First-principles data

compound & symmetry & system & method & remark & result & expt. \\
\hline
NpSn$_{2}$ & #65 & - & r²SCAN & - & mean atomic volume 27 Å^3/atom & - \\
B-doped diamond (C) with a dopant concentration of 10^20.05 cm⁻³, annealed at 600 °C after growth at 1700 °C and a hydrogen pressure of 10^−1 bar & - & - & VASP (PBEsol) & hydrogen from H2 or its compound with the anion, whichever gives it the lower chemical potential & log₁₀ of the free-hole density n$_{h}$ in cm⁻³ 19.57; supersaturation Δμ -0.261 eV & - \\
CsMgCl$_{3}$ (cesium magnesium trichloride) & #194 & - & G₀W₀@r2SCAN & - & calculated G0W0 band gap 8.58 eV & band gap = 8.5 eV \\
scandium in copper at 245°C & - & - & VASP (PBE) & - & E$_{b}$(solute–vacancy) 0.227 eV; relaxation volume per solute atom 10.2 Å3; overall activation energy for diffusion of solute atoms 1.59 eV; log base 10 of the solute diffusivity in square centimeters per second -17.49 & - \\
Pd$_{6}$InPo & #123 & - & r²SCAN & - & net spin moment 0.0 μB/atom & - \\
Pr$_{3}$Al$_{4}$Si$_{6}$ & #164 & - & r²SCAN & - & heat of formation -0.5 eV/atom & - \\
CaLuPd$_{2}$ & #123 & - & r²SCAN & - & mean atomic volume 21 Å^3/atom & - \\
TlMgCl$_{3}$ (thallium magnesium chloride) & #63 & no spin & r2SCAN+rVV10 & - & mean atomic volume 24 Å^3/atom & - \\